Calculations on F3NZn3 in Pm-3m with vdW-DF3-opt2 yield a volume of 11 Å³ per atom.
In the lab, unstrained SiO2 (P3221) shows a volume of 12.55 Å³/atom (diffraction). With r²SCANh, we obtain for beta-cristobalite SiO2 in I-42d (+0.8% biaxial strain in the (001) plane) a volume of 15 Å³ per atom.